Calculated properties

crystal & symmetry & case & method & volume per atom [Å3/atom] & experimental value \\
\hline
CaBe2PAs & #107 & - & r²SCAN & 17 & - \\
chalcopyrite copper aluminum diselenide & - & - & r²SCAN & 22 & volume 21.54 Å³/atom (diffraction) \\
ReAlPb & I4mm & - & WC & 18 & - \\
RbNa2Sc3S6 & Cm & - & rMS-RPBEl & 23 & - \\
B2NP & #156 & +2% equibiaxial strain in (10-10) & GFN1-xTB (tight binding) & 9 & - \\
La2Au4Zn2GaSn & #21 & - & GGA-PBEsol & 21 & - \\
Hf4InGaC2 & #187 & - & SevenNet-0 (machine-learned potential) & 17 & - \\
HfHgS2 & #156 & - & GGA-PBEsol & 25 & - \\